Calculations on the titanium vanadium niobium oxide Ti2VNb6O21 (space group No. 8) with PBE+U yield an energy of formation of -3.1 eV per atom.

Calculations on the mercury telluride HgTe (space group No. 154) with PBE yield an elastic constant C33 of 37.30 GPa, an elastic constant C44 of 11.96 GPa, a Poisson's ratio (Hill average) of 0.264, a longitudinal speed of sound in a polycrystal of 1.818 km/s, a transverse speed of sound in a polycrystal of 1.030 km/s and an elastic Debye temperature of 105.7 K. When HgTe (F-43m) is measured, the Poisson's ratio is 0.344 (isotropic average of measured elastic constants) and the longitudinal speed of sound is 2.76 km/s (298 K). When HgTe (sphalerite, F-43m) is measured, the Debye temperature is 141 K.